AgCu2Au (P3m1) (+2.4% biaxial strain in the (10-10) plane) was studied in EAM (force field), where its mean atomic volume equals 15.0 Å³/atom.
MgZn2Se3 (Imm2) (+3% uniaxial strain along [001]) was studied in WC, where its mean atomic volume equals 24.4 Å³/atom.
Within PET-OMat-S (machine-learned potential), tetragonal NaMnBi (P4/nmm) is found to have a mean atomic volume of 27.1 Å³/atom.
Within MACE-MPA-0 (machine-learned potential), rhombohedral Zr2WSiO8 (R3m) (+0.75% uniaxial strain along [0001]) is found to have a mean atomic volume of 26.4 Å³/atom.
Within GGA-PBE, MnCoOS (Cm) (-2% uniaxial strain along [010]) is found to have a mean atomic volume of 13.6 Å³/atom.
Within Stillinger-Weber (force field), gallium nitride (GaN) (+1.2% biaxial strain in the (11-20) plane) is found to have a mean atomic volume of 11.7 Å³/atom. In experiments on unstrained GaN (P63mc), the volume is 11.52 Å³/atom (diffraction).
Within r²SCAN, vacancy-ordered double perovskite cesium hexachlorostannate (Fm-3m) (-1.2% biaxial strain in the (001) plane) is found to have a mean atomic volume of 31.6 Å³/atom. As measured, unstrained Cs2SnCl6 (Fm-3m) has a volume of 30.77 Å³/atom (diffraction).
Within PET-OMat-S (machine-learned potential), MnMoN2 (P63/mmc) is found to have a mean atomic volume of 9.3 Å³/atom.
Within WC, L10 iron palladium is found to have a mean atomic volume of 13.3 Å³/atom.
Within GGA-PBE, cubic Mn4GeS8 (F-43m) is found to have a mean atomic volume of 16.4 Å³/atom.
TiVO4 (Cmmm) was studied in PET-OMat-S (machine-learned potential), where its mean atomic volume equals 10.5 Å³/atom.
Ga6N5P (Cm) was studied in r²SCAN, where its mean atomic volume equals 12.7 Å³/atom.